DFT results

With DFT-PBEsol, we obtain for O3 Si1 Zn1 (R3c) a volume per atom of 8.4 Å3/atom. As measured, O3 Si1 Zn1 (C2/c) has a volume of 11.05 Å³/atom (diffraction).
With DFT-PBEsol, we obtain for Co2 I1 Li1 O6 (R3) a volume per atom of 9.7 Å3/atom.
Calculations on Nb1 O2 (I4₁/amd) (-3% biaxial strain in the (001) plane) with DFT-PBEsol yield a volume per atom of 11.1 Å3/atom. When unstrained Nb1 O2 (I41/a) is measured, the volume is 11.68 Å³/atom (diffraction).
Calculations on Cu1 Sc6 Se1 Te1 (P6̄) with PET-OMat-S (machine-learned potential) yield a volume per atom of 21.0 Å3/atom.
Calculations on Y3Sc2In2N7 (I4/mmm) with DFT-PBEsol yield a volume per atom of 13.0 Å3/atom.
Calculations on Sc2InSe (R-3m) (-1.5% uniaxial strain along [11-20]) with DFT-PBEsol yield a volume per atom of 21.6 Å3/atom.
With PET-OMat-S (machine-learned potential), we obtain for Al3 Cu10 Ni1 (P3m1) (at 16 GPa) a volume per atom of 11.3 Å3/atom.
Calculations on CsRb2MnO4 (I-42m) (at 1.5 GPa) with DFT (r2SCAN) yield a volume per atom of 20.7 Å3/atom.
With MS1, we obtain for Al1 C2 Ru1 Ti4 (P6̄m2) a volume per atom of 13.3 Å3/atom.
With DFT-PBEsol, we obtain for S5 Se1 Te1 Zn7 (R3m) (+1% uniaxial strain along [0001]) a volume per atom of 21.0 Å3/atom.
With DFT-PBEsol, we obtain for Ag1 In1 Sn1 (F4̄3m) a volume per atom of 24.1 Å3/atom.
With MACE-MPA-0+D3(BJ) (machine-learned potential), we obtain for La1 N1 O2 Zr1 (Imma) a volume per atom of 14.1 Å3/atom.